1. rhombohedral Ag2MoBr6 (space group #148): BEEF-vdW magnetic moment 0.22 μB per atom
2. tetragonal Pd2CoIn (space group #123): WC magnetic moment 0.46 μB per atom
3. tetragonal Sr2FeTaO6 (space group #123): vdW-DF-cx magnetic moment 0.36 μB per atom
4. tetragonal Co5Ru4 (space group #139): MS-B86bl magnetic moment 1.17 μB per atom
5. monoclinic Co4Cu5Ni (space group #10), +1.6% uniaxial deformation along [100], cell otherwise fixed: r2SCAN magnetic moment 0.79 μB per atom
6. rhombohedral BiVCl6 (space group #148), [0001] axis strained uniaxially by -2%: HSE06 magnetic moment 0.25 μB per atom
7. hexagonal Fe4ZnGaN2 (space group #187): vdW-DF-cx magnetic moment 0.56 μB per atom
8. orthorhombic EuI2 (space group #62): r2SCAN magnetic moment 2.33 μB per atom
9. Ba2CuSi2O7 (space group P-421m), at 6 GPa: r2SCAN magnetic moment 0.08 μB per atom
10. orthorhombic Fe2PtNi4 (space group #44): HISS magnetic moment 1.42 μB per atom
11. CoNi3 (space group P-6m2), +1.5% biaxial strain in the (0001) plane: r²SCAN+rVV10 magnetic moment 1.03 μB per atom [experiment: unstrained CoNi3 (alloy, Fm-3m): saturation moment per atom 0.9625 μB (magnetic induction)]
12. TaCo2Al (space group Fm-3m), +2% biaxial strain in the (110) plane: PBEsol magnetic moment 0.49 μB per atom [experiment: unstrained TaCo2Al (L2_1, Fm-3m): saturation moment per atom 0.375 μB]
13. hexagonal Co2In (space group #194): optB88-vdW magnetic moment 0.80 μB per atom
14. rhombohedral BiNi2GaO6 (space group #146), ε_biax = -3.6% in the (11-20) plane, all other strains zero: PBEsol magnetic moment 0.17 μB per atom
15. Ba3NiO4 (space group R-3c), -0.5% biaxial strain in the (0001) plane: PBEsol magnetic moment 0.25 μB per atom
16. tetragonal NiRh3Co4 (space group #99), [110] axis strained uniaxially by -0.75%: PBEsol magnetic moment 0.92 μB per atom
17. monoclinic TlVS2O8 (space group #12): r2SCAN magnetic moment 0.17 μB per atom
18. PuIr2Si2 (space group P4/nmm), +2.25% uniaxial strain along [110]: PBEsol+SOC (remark: not the ground state) magnetic moment 0.90 μB per atom
19. tetragonal Nb3MnFe2 (space group #123): rSCAN magnetic moment 0.38 μB per atom
20. FeBr3 (space group R-3), at 0.5 GPa: HISS magnetic moment 0.00 μB per atom
21. tetragonal Ta2MnOs (space group #123): LDA magnetic moment 0.04 μB per atom
22. tetragonal YCo2As2 (space group #139): PBEsol magnetic moment 0.29 μB per atom
23. tetragonal ordered Rb0.5K0.5CuF3 (space group #97), 4 GPa: MS0 (remark: doubtful) magnetic moment 0.00 μB per atom
24. La2CuN3 (space group Immm): optB88-vdW magnetic moment 0.00 μB per atom
25. Co9ZnGa2 (space group P4/mmm), -4.5% biaxial strain in the (001) plane, other dimensions held: PBEsol magnetic moment 0.98 μB per atom
26. tetragonal Ti5Co3 (space group #123), 6 GPa: r2SCAN magnetic moment 0.23 μB per atom
27. Mn3Se4 (space group Fd-3m): BEEF-vdW magnetic moment 0.44 μB per atom
28. Mn2Fe5Pd3 (space group P2/m): TM (remark: doubtful) magnetic moment 0.94 μB per atom
29. rhombohedral Co3CuAl3 (space group #160), +3% uniaxial deformation along [0001], cell otherwise fixed: PBEsol (remark: doubtful) magnetic moment 0.34 μB per atom
30. orthorhombic Nb2RuIrO8 (space group #44), ε_biax = +1.5% in the (001) plane, all other strains zero: r2SCAN magnetic moment 0.08 μB per atom
31. MnPd4Pt (space group C2/m), +2% biaxial strain in the (001) plane: PBEsol magnetic moment 0.00 μB per atom
32. Mn2AlB2 MAB phase: HSE06 (remark: doubtful: the run may have ended in a false, metastable or unconverged electronic or spin state) magnetic moment 0.20 μB per atom